First-principles data

Q: What does r²SCAN give for ullmannite-type IrSbS (201)?
A: The surface formation energy is 1.52 J/m^2.

Task: estimate the r²SCAN result for the (101) face of Ti-V compound TiV5 in C2/m.
Answer: workfunction 3.74 eV

Q: What does HSE06 give for Zn2OSe in I-42d?
A: The computed lowest direct bandgap is 1.84 eV.

Q: What does HSE06 give for monoclinic arsenic telluride?
A: The computed lowest direct bandgap is 0.88 eV.
Experiment gives it a band gap of 0.43 eV.

Q: What does r²SCAN give for BaCaMgP2 in Cmc21?
A: The crystal density is 3.30 g cm⁻³, the signed distance to the hull of all other phases (positive above) is -26 meV atom⁻¹ and the cohesive energy (E_coh) is 3.79 eV/atom.

Q: What does r²SCAN give for the (010) face of tantalum molybdenum oxide TaMoO4 in Cmmm?
A: The ionization potential (IP) is 4.61 eV.

Q: What does HSE06 give for the barium vanadium oxide BaV3O8 in P21/m?
A: The computed band-gap energy is 3.17 eV.

Q: What does r²SCAN give for the Ba-Cd compound Ba4Cd in I4/mmm (remark: the magnetic order is undecided)?
A: The magnetic moment per atom is 0.00 μ_B/atom.

Q: What does r²SCAN give for CrVO4-type VPO4 in Cmcm?
A: The bulk modulus is 119 GPa.

Q: What does r²SCAN give for Ba3Ga2O5F2 in I4/mmm?
A: The bulk modulus is 104 GPa.

Q: What does r²SCAN+rVV10 give for the (10-1) face of gold indium iodide AuInI4 in P21/m?
A: The surface formation energy is 0.13 J/m^2.

Task: estimate the r²SCAN+DMFT at 600 K with a fixed double counting, paramagnetic result for the cobalt gallium germanide Co4GaGe3 in R3 (double counting: fixed, kelvin: 600).
Answer: PM-state E_gap (DMFT) 0.0 eV